PBE predicts that the (100) surface of NiCu₆ [No. 12] (8.4 Å slab) has an electron work function of 4.54 eV.
MACE-MPA-0 (machine-learned potential) predicts that Ga₄Al₃InO₁₂ [No. 146] has a ΔHf of -2.36 eV per atom.
r2SCAN predicts that the (0001) surface of h-BN-type MgO (10.6 Å slab) has a conduction band minimum below the vacuum level of 1.87 eV. Experiment gives MgO (rocksalt, Fm-3m) an electron affinity of 0.85 eV (300 K).
PBEsol predicts that the (001) surface of MnCu5 [P2/m] (12.7 Å film) has a DOS within ~0.2 eV of EF of 0.438 states/eV per atom, a spin polarization P close to the Fermi level of -27.11 % and a largest local magnetic moment (spin contribution) of 3.561 μB.
PET-MAD-S 1.6 (machine-learned potential) predicts that bcc W has a Voigt–Reuss–Hill shear modulus of 125.8 GPa, an isotropic Young's modulus in the Voigt–Reuss–Hill (VRH) scheme of 319.9 GPa, a C11 of 410.2 GPa, a C12 of 145.5 GPa, a C44 of 121.5 GPa and a Poisson's ratio (Voigt–Reuss–Hill average) of 0.272. Experiment gives W (Im-3m) a shear modulus of 160 GPa (isotropic-solid value), a Young's modulus of 411 GPa (isotropic), a C11 of 512.6 GPa (single crystal, 293 K, ultrasonic), a C12 of 198 GPa (bcc, single crystal, 298 K), a C44 of 160.7 GPa (single crystal, 298 K) and a Poisson's ratio of 0.28 (polycrystal, 295 K).
PBEsol gives the (001) surface of FeB [No. 62] (4.0 Å slab) an electron work function of 4.88 eV. Experiment gives FeB (Pnma) a work function of 3.6 eV.
LDA predicts that an antimony atom occupying a tellurium lattice site (Sb_Te) (site 6 of 6) in Mg₃Cd₅Se₂Te₆ [No. 8] (1 of 18 replaced) (remark: doubtful) has a total magnetization of the cell of 0.389 μB and a largest local magnetic moment (spin contribution) of 0.062 μB.
LDA gives a hafnium atom occupying a tantalum lattice site (Hf_Ta) in YTaC₂ [No. 166] (1 of 7 replaced) a substitution energy of 0.02 eV.
PBE+D3(BJ) gives a chlorine atom occupying a sulfur lattice site (Cl_S) (site 2 of 5) in Ti₃S₅Se [No. 156] (1 of 20 replaced) a DOS within ~0.4 eV of EF of 0.290 states/eV per atom.
PBE+D3(BJ) predicts that InGaSe₂ [No. 164] has a conduction-band effective mass of 0.08 mₑ.
LDA gives phosphorus on a lattice site (P_C) in cubic diamond (C) (1 of 54 replaced) a lattice constant a of 3.571 Å, an average bond length at the dopant site (4 nearest neighbors) of 1.693 Å and a change in average atomic volume of 2.830 %.
PBEsol predicts that the (110) surface of TiMnGa₂ [No. 47] (6.6 Å slab) has an electron work function of 4.48 eV.
r2SCAN gives GeTe [No. 129] (remark: doubtful: it includes the strain energy of another functional's geometry) a ΔHf of 0.01 eV per atom. As measured, GeTe (R3m) has a formation enthalpy of -33.4 kJ/mol (298 K).
PBE+D3 predicts that the (001) surface of Hg₂P₃Cl [No. 15] (3.7 Å slab) has a conduction band minimum below the vacuum level of 3.38 eV.
HSEsol predicts that the (110) surface of In₃PAs₂ [No. 20] (11.4 Å slab) has a theoretical Eg^dir of 1.577 eV. In experiments on bulk In3PAs2 (alloy, F-43m), the band gap is 0.7 eV (0 K, transmission edge and photoluminescence).
PBE predicts that rock-salt CaS has a theoretical widest gap in the density of states around EF of 2.284 eV and a theoretical ε(lowest unoccupied) − ε(highest occupied) of 2.284 eV. Measurements on it find a band gap of 4.4 eV.